First-principles data

Formula  Symmetry  Case  Theory  Remark  Result  lab value
Zn8S5Te3  P3m1  -  EV93  -  electron effective mass 0.20 m_e  -
Ti2CuAg3  P-6m2  -0.75% biaxial strain in the (11-20) plane  DFT (PBEsol)  -  volume 15.4 A^3/atom  -
Cu1 Ni1 Pt2  Pmmm  -  r2SCAN meta-GGA  -  E_form -0.15 eV atom⁻¹  -
ordered Sr0.25Ca0.75S  P4/mmm  -  WC  -  volume 23.6 A^3/atom  -
Ge1 Mn3  I4/mmm  +1% isotropic strain within the (100) plane  r2SCAN meta-GGA  not the ground state  magnetization M 2.39 μB per atom  unstrained Ge1 Mn3 (D0_22, I4/mmm): saturation moment per atom = 0.23 μB (298 K, composition Mn3.4Ge)
Ge1 Si3 V1 W1  Cm  -  SOGGA11  -  volume 14.2 A^3/atom  -
In2SnSi3O11  P1  -  r2SCAN+D3(BJ)  -  electron effective mass 0.50 m_e  -
N1 Na1 O3  R32  -  DFT-LDA  -  volume 11.7 A^3/atom  N1 Na1 O3 (R-3c): volume = 12.50 Å³/atom (diffraction)
MnCo2Ge  Fm-3m  +1.6% uniaxial strain along [111]  r2SCAN meta-GGA  -  volume 11.6 A^3/atom  -
CuSbN2  I-42d  -  DFT (PBEsol)  -  elastic modulus C44 56.55 GPa; VRH Poisson's ratio 0.368; longitudinal wave velocity of the polycrystalline aggregate 5.441 km s⁻¹; vt (polycrystal) 2.487 km s⁻¹; Debye characteristic temperature from elastic data 353.3 K  -
Ge1 Mg1 N2  R3m  -  PET-OMat-S (machine-learned potential)  -  E_form -0.43 eV atom⁻¹  -
Cu1 Sc3 Si2 Zn3  P-62m  -  PET-MAD-S 1.6 (machine-learned potential)  -  modulus of rigidity (Hill average) 65.45 GPa; Young's modulus (Voigt–Reuss–Hill average) 158.6 GPa; elastic modulus C11 161.4 GPa; elastic modulus C12 35.76 GPa; elastic modulus C13 67.69 GPa; elastic modulus C33 162.5 GPa  -
lime (CaO)  -  -  PBEsol0  -  calculated energy band gap 5.96 eV  band gap = 7.0 eV
K2CaHfS4  P2/m  -  r2SCAN+D3(BJ)-ATM  -  reciprocal of the direction-averaged inverse hole effective mass 0.597 m_e  -
As1 Ca2 O7 V1  Cm  +1% axial strain along [100] at fixed cross-section  DD-r2SCANH  -  calculated energy band gap 6.98 eV  -
ordered In0.25Al0.75Se  P6_3mc  -  r2SCAN+D3(BJ)  -  a 3.804 Å; c lattice constant 33.14 Å; crystallographic density Dx 4.091 g/cm³; mean nearest-neighbour (NN) spacing 2.496 Å; d_min(Al–first shell) 2.458 Å; maximum distance from Al to its first-shell neighbors 2.659 Å  -
Ag3VS3Se  R3m  -  MACE-MPA-0 (machine-learned potential)  -  volume 29.3 A^3/atom  -
HfAlC2  P4/mmm  -  DFT-LDA  without LO-TO splitting  highest Γ-point phonon frequency 677 cm^-1  -
K3ZnF6  P-1  -  r2SCAN meta-GGA  -  N(E) within ~0.2 eV of EF 1.012 states/eV per atom  -
Hf1 Pt1 S5 Se1 Sn1  P1  -  r2SCAN meta-GGA  doubtful  reciprocal of the direction-averaged inverse hole effective mass 1.186 m_e  -
As1 Fr1 Na2 O4  I-42m  -  r2SCAN+D3(BJ)  doubtful  reciprocal of the direction-averaged inverse hole effective mass 1.362 m_e  -
ordered Ge0.5Sn0.5S0.75Se0.25  Pm  -  DFT (PBEsol)  -  average bond length from Ge to its 6 closest atoms 2.749 Å  -
Ba2CaAu  P4/mmm  -  r2SCAN meta-GGA  -  electron-phonon resistivity at 300 K 34.9 μΩ cm  -
Cl6 Cs2 Pu1  P-3m1  +1.6% isotropic strain within the (11-20) plane  LDA+U  -  calculated energy band gap 1.70 eV  -
Al1 As1 O8 Sb1 Y1  I-4m2  at the lattice parameters of YScSbAsO8  HSE06 hybrid DFT  -  calculated energy band gap 3.11 eV  -
As4 Be1 Ge2 Mg1  I-4  -  DFT (PBEsol)  without LO-TO splitting  highest Γ-point phonon frequency 485 cm^-1  -
S2 Sb1 Te1  P1  -  rVV10  -  E_form -0.17 eV atom⁻¹  -
Ga1 Hf2 Sb3  P-4m2  -  vdW-DF3-opt2  -  N(E) within ~0.2 eV of EF 0.391 states/eV per atom  -
TiAg2  P4/nmm  -  OFR2  -  E_form -0.03 eV atom⁻¹  -
Al3 As1 Bi3 In1  R3m  -  PET-OMAD-S (machine-learned potential)  -  wavenumber of the lowest-lying optical phonon at the Brillouin zone centre (negative if imaginary) 26.37 cm^-1  -
Ba1 Ca1 Pt1 Sr2  P4/mmm  -  r2SCAN meta-GGA  doubtful  ab-plane unscreened plasma frequency 2.388 eV; ħω_p,c 2.860 eV; in-plane ρλ product 38.89 10⁻¹⁶ Ω m²; out-of-plane (c-axis) ρλ product 24.83 10⁻¹⁶ Ω m²  -
Al1 Ca3 F1 O4  I4/mcm  at the lattice parameters of Sr3AlO4F  HSE06 hybrid DFT  -  calculated smallest valence-to-conduction band gap at the same k-point 5.380 eV  -